{"compound": "tetragonal lithium nitride hydride (Li4NH)", "space_group": "I4_1/a", "method": "PBEsol", "cell parameter a [Å]": 4.811, "lattice parameter c [Å]": 9.812, "theoretical density [g cm⁻³]": 1.251, "average nearest-neighbor distance ⟨d_NN⟩ [Å]": 1.926, "shortest Li–neighbor distance in the first coordination shell [Å]": 1.910, "longest Li bond length in the first coordination shell [Å]": 2.170, "experiment": "a = 4.877, c = 9.877 Å (293 K, diffraction)"}